{"formula": "GeBiSbTe4", "case": "2D form", "xc": "DFT (PBE)", "calculated smallest direct gap [eV]": 0.575}
{"formula": "tetragonal ErTi3Ni4", "sg": "P4/mmm", "xc": "DFT (PBE)", "volume [A^3/atom]": 14.8}
{"formula": "In4SbBi3", "sg": "Pmma", "case": "Pmma order with 25% unlike pairs", "xc": "LAK", "remark": "doubtful: it includes the strain energy of another functional's geometry", "energy relative to the I4mm ordering [meV/atom]": -1.133}
{"formula": "rock-salt NbC", "sg": "Fm-3m", "case": "at 10 GPa", "xc": "PET-OMat-S (machine-learned potential)", "volume [A^3/atom]": 11.1, "experimental value": "NbC (Fm-3m) at ambient pressure: volume 11.16 Å³/atom (diffraction)"}
{"formula": "PbZrO3", "sg": "I4/m", "xc": "mBJ", "m_e* [m0]": 0.54}
{"formula": "Mg2CdZn2Te5", "sg": "Imm2", "xc": "DFT (PBEsol)", "m_e* [m0]": 0.11}
{"formula": "tetragonal Sc2PI3", "sg": "P4/mmm", "xc": "revPBE", "formation energy [eV per atom]": -0.83}
{"formula": "rhombohedral AlBAsSb", "sg": "R3m", "xc": "DFT (PBEsol)", "m_e* [m0]": 0.32}